Computed values

Calculations on BaFePdP2 in F222 (on the lattice of BaFeNiP2) with GGA-PBEsol (remark: doubtful: the cells may be in different spin or electronic states, so their differences needn't come from the stated change) yield a Hill shear modulus of 60.04 GPa and a VRH-averaged elastic modulus E of 153.7 GPa. With HSE06+BSE, we obtain for Ta₂O₅ (tantalum oxide) in C2/m (under 6 GPa) a median energy of optical transitions of 7.075 eV. Calculations on LiTlO (lithium thallium oxide) in Pmmn with r²SCAN yield a volume per atom of 16.8 Å³ per atom. Calculations on VHfTaSe₆ (vanadium hafnium tantalum selenide) in R3 with v2-sregTM yield a calculated energy gap of 0.00 eV. With GGA-PBEsol, we obtain for ScCuAl₄Ge₂ (scandium copper aluminum germanide) in R3̄m (applied [0001]–[112̄0] shear of +3.6%) a density of electronic states g(E) within roughly 0.2 eV on either side of the Fermi level of 0.203 states/eV per atom, a total energy per atom referenced to zero strain of 4.199 meV atom⁻¹ and a shear stress of 2.136 GPa. Calculations on tetragonal BiOBr ((001) biaxial strain, ε = -4.5%) with GW (G0W0 from PBE) yield a photon energy at which the absorption coefficient reaches 10 μm⁻¹ of 5.091 eV, a power reflection coefficient at 589 nm of 17.16 %, a RI at 589 nm of 2.414, an extinction coefficient κ (λ = 589 nm) of 0.000, a RI at 193 nm of 3.078 and an extinction coefficient κ (λ = 193 nm) of 1.898. In experiments on BiOBr (layered BiOBr, P4/nmm), the refractive index is 2.2 (nanostructure, at 1550 nm, in the basal plane, spectral ellipsometry). With MACE-MPA-0 (machine-learned potential), we obtain for MnGa₂Se₄ (manganese gallium selenide) in I4̄ (uniaxial [001] strain of -0.5%) a total energy per atom referenced to zero strain of 0.064 meV atom⁻¹ and a longitudinal stress in uniaxial tension (+) or compression (−) of -0.155 GPa. Calculations on LaF₂I in R3̄m ((0001) biaxial strain, ε = -1.5%) with rev-vdW-DF2 yield a total energy per atom referenced to zero strain of 5.235 meV atom⁻¹ and a half-trace of the in-plane stress tensor (compression negative) of -2.581 GPa. With GGA-PBEsol, we obtain for La₂MnO₄ (lanthanum manganese oxide) in I4/mmm a density of electronic states g(E) within roughly 0.2 eV on either side of the Fermi level of 0.331 states/eV per atom, a spin polarisation near the Fermi level of -62.25 % and a maximum local spin moment of 3.222 Bohr magnetons. Calculations on orthorhombic Ni₂Si ((100) biaxial strain, ε = -0.75%) with r²SCAN yield a maximum first-shell bond length around silicon of 2.749 Å and a strain perpendicular to the (100) plane of 1.072 %. With GGA-PBEsol, we obtain for La2YIn3Se6 in C2/m a calculated energy gap of 0.68 eV. Calculations on the Co-Pt compound Co₂Pt₇ in P3̄1m with LDA yield a net magnetization of 0.64 μ_B/atom. With PET-OMat-S (machine-learned potential), we obtain for CuInSn₂O₆ (copper indium tin oxide) in R3 (uniaxial [0001] strain of -4.5%) a total energy per atom referenced to zero strain of 8.604 meV atom⁻¹ and a longitudinal stress in uniaxial tension (+) or compression (−) of -4.587 GPa. With HSE06, we obtain for MgVN₂ (magnesium vanadium nitride) in R3̄m (AFM, alternating (112̄0) planes) (remark: doubtful: the cells may be in different spin or electronic states, so their differences needn't come from the stated change) a calculated energy gap of 0.31 eV. Calculations on Lu2S3 in R-3m (+1% biaxial strain in the (0001) plane) with r²SCAN+D3(BJ) yield an electron band mass of 0.60 m_e. With HSE06, we obtain for Sc₆AgTeSe in P6̄2m a calculated energy gap of 0.00 eV.